First-principles data

With DFT (PBEsol), we obtain for trigonal SiGe11 in P3m1, trigonal (remark: without LO-TO splitting) a highest phonon wavenumber at q = 0 (without LO–TO splitting) of 380 cm-1.
Calculations on rhombohedral ordered Sc0.75Ga0.25N in R-3m, rhombohedral (cell parameters taken from Sc3InN4) with DFT (PBEsol) (remark: without LO-TO splitting) yield a highest phonon wavenumber at q = 0 (without LO–TO splitting) of 608 cm-1.
Experimentally, CdS (F-43m) has a highest zone-centre phonon of 246 cm⁻¹ (film, 4.1 nm, 100 K, in situ resonant Raman). Calculations on zincblende cadmium monosulfide in F-43m, cubic (ε_[111] = -0.75%, uniaxial) with PET-OMat-S (machine-learned potential) (remark: without LO-TO splitting) yield a highest phonon wavenumber at q = 0 (without LO–TO splitting) of 218 cm-1.
Calculations on tetragonal CuBiSeO in P4/nmm, tetragonal (at p = 2.5 GPa) with DFT-LDA (remark: without LO-TO splitting) yield a highest phonon wavenumber at q = 0 (without LO–TO splitting) of 442 cm-1.
With PET-OMAD-S (machine-learned potential), we obtain for hcp rhenium ((0001) biaxial strain, ε = -0.75%) (remark: without LO-TO splitting) a highest phonon wavenumber at q = 0 (without LO–TO splitting) of 145 cm-1.
With PBE+D3(BJ), we obtain for hexagonal ordered In0.5Ga0.5S in P-6m2, hexagonal (+4.5% equibiaxial strain in (0001), other strain components zero) (remark: without LO-TO splitting) a highest phonon wavenumber at q = 0 (without LO–TO splitting) of 301 cm-1.
Experimentally, SnO2 (P42/mnm) has a highest zone-centre phonon of 781 cm⁻¹ (Raman). Calculations on rutile SnO2 in P42/mnm with r2SCAN meta-GGA (remark: without LO-TO splitting) yield a highest phonon wavenumber at q = 0 (without LO–TO splitting) of 763 cm-1.
Calculations on ScGaN2 in R3m with DFT (PBE) (remark: without LO-TO splitting) yield a highest phonon wavenumber at q = 0 (without LO–TO splitting) of 619 cm-1.
Calculations on rhombohedral Al2CuAg2 in R3m, rhombohedral with PET-OMat-S (machine-learned potential) (remark: without LO-TO splitting) yield a highest phonon wavenumber at q = 0 (without LO–TO splitting) of 347 cm-1.
Experimentally, LiOH (P4/nmm) has a highest zone-centre phonon of 3678 cm⁻¹ (powder, infrared absorption). Calculations on rhombohedral LiOH (anhydrous lithium hydroxide) in R3m, rhombohedral with r2SCAN meta-GGA (remark: without LO-TO splitting) yield a highest phonon wavenumber at q = 0 (without LO–TO splitting) of 3698 cm-1.
With DFT (PBEsol), we obtain for BaSnTi2O6 in P4/mmm (remark: without LO-TO splitting) a highest phonon wavenumber at q = 0 (without LO–TO splitting) of 701 cm-1.
With DFT-LDA, we obtain for tetragonal PdAg2H4 in I4/mmm, tetragonal (remark: without LO-TO splitting) a highest phonon wavenumber at q = 0 (without LO–TO splitting) of 1659 cm-1.